compound, symmetry, theory, remark, volume per atom [Å^3/atom], experimental value
NbO2I, Pnma, rev-vdW-DF2, -, 19.3, -
CoSn4, Ccce, DFT (PBEsol), -, 21.6, -
Ca1 S3 Sn2, I4/mmm, r2SCAN+SOC, -, 24.2, -
Cl6 Fr2 Ni1, Fm-3m, PET-MAD-S 1.6 (machine-learned potential), -, 29.9, -
dehydroxylated pyrophyllite (Al2Si4O11), P-1, r2SCAN+D3(BJ), -, 12.8, volume = 13.06 Å³/atom (diffraction)
Zr3TiFe4H4, Fmm2, DFT (r2SCAN), "doubtful: the cells may be in different spin or electronic states, so their differences needn't come from the stated change", 11.3, -
Al2 As1 Ga1 In3 Sb5, P1, hybrid DFT (HSE06), -, 30.7, -
TiNiAl5, Cm, DFT (PBEsol), -, 15.1, -
Au1 Hf1 Ta1, P4/nmm, PET-OMAD-S (machine-learned potential), -, 18.4, -
Ag5In, R32, DFT (PBEsol), -, 17.3, -
Zn2InPN4, Pmn21, DFT (PBEsol), -, 11.5, -
InSnSe3, P-31m, HSE06+D3, -, 28.3, -
Pb8Se3S3, C2/m, DFT (PBEsol), -, 27.5, -
Cd1 Hg5 Mg2 S8, I-42m, hybrid DFT (HSE06), doubtful: two programs disagree under PBEsol, 25.1, -
Ba5SrS6, C2/m, SevenNet-0 (machine-learned potential), -, 32.6, -
In1 Pd1, C2/m, DFT (r2SCAN), -, 18.7, -
Ba1 Cd2 Rb2 S3 Se1, Cm, DFT (PBEsol), -, 30.9, -
Be1 Cd3 S2 Te2, R3m, DFT (r2SCAN), -, 27.0, -
Hf2 Se10 Zr3, C2/m, rVV10, -, 25.9, -
magnesium cyanamide (MgCN2), P6_3/mmc, DFT (r2SCAN), -, 10.9, -
Ba1 La2 Mg1 Sr8, Imm2, SevenNet-l3i5 (machine-learned potential), -, 48.5, -
CaPdSnGe, Cmc21, DFT (r2SCAN), -, 21.3, -
As1 Ba4 P3 Pt8, C222, r2SCAN+D3(BJ), -, 26.2, -
Al2 Ga3 In1 Te6, Cm, rev-vdW-DF2, -, 31.7, -